Experiment gives LuSe (Fm-3m) a volume of 21.67 Å³/atom (diffraction). At the r2SCAN meta-GGA level, rock-salt LuSe shows a volume of 22.0 Å^3/atom.

At the DFT (PBEsol) level, HfNb3C2N2 (Cm) shows an enthalpy of formation of -1.04 eV per atom.

At the HSE12s level, the (100) face of Zr3SiO (Cmcm) (film 3.5 angstroms in thickness) shows a work function of 3.30 eV.

According to evGW0@r²SCAN, YGaO3 (C2/c) has a theoretical maximum gap around the Fermi energy of 5.626 eV and a theoretical occupied-unoccupied gap of 5.626 eV.

At the BEEF-vdW level, L10 VRh shows a theoretical band gap of 0.00 eV.

At the r2SCAN meta-GGA level, K2Ti2O5 (C2/m) shows an enthalpy of formation of -2.92 eV per atom.

At the DFT (PBEsol) level, Au substituting for Ni (site 3 of 4) in Co3PdNi4 (R3m) (25% Au) shows a density of states within about 0.4 eV of the Fermi energy of 1.191 states/eV per atom, a spin polarization around the Fermi energy of -63.76 %, a total magnetization of the cell of 7.305 Bohr magnetons and a maximum local spin moment of 1.857 Bohr magnetons.

According to DFT (PBEsol), a neutral Cu vacancy in Zr4CuP (P4/mcc) (24-atom cell) has a density of states within about 0.4 eV of the Fermi energy of 0.906 states/eV per atom.

At the r2SCAN meta-GGA level, Sc4ZnS2 (P2_1/m) shows an a of 3.658 angstrom, a lattice constant b of 12.54 angstrom and a lattice parameter c of 6.246 angstrom.

According to DFT (PBEsol), a neutral Ga vacancy (next to 4 As) in Ga5As3Sb2 (Cm) (30-atom host supercell, chemical potentials taken from the elemental phases) (remark: doubtful) has an E_f of 2.74 eV.

At the r²SCAN+SOC level, Ti substituting for Ta (next to 10 Co and 2 Rh) in Ta3RhCo8 (P2/m) (1 in 6) (remark: doubtful: it includes the strain energy of another functional's geometry) shows a ΔE_sub of -0.16 eV.

At the DFT (PBEsol) level, the (110) face of V3Mn2Co (P4/mmm) (film 4.0 angstroms in thickness) shows a work function of 4.72 eV.